compound; space group; experiment; theory; result
rocksalt ytterbium telluride; -; bulk modulus = 46 GPa (powder, high-pressure X-ray diffraction); PET-OMat, Reuss's bound at 300 K, on a structure that the potential relaxed and DFT didn't; K_0 61 GPa
BaHo2CuO5; Pnma; a = 12.182, b = 5.663, c = 7.134 Å (diffraction, on the paper's own axes); PBE+D3; "unit cell dimension a 12.108 angstrom; b lattice parameter 5.639 angstrom; cell parameter along the c axis 7.119 angstrom"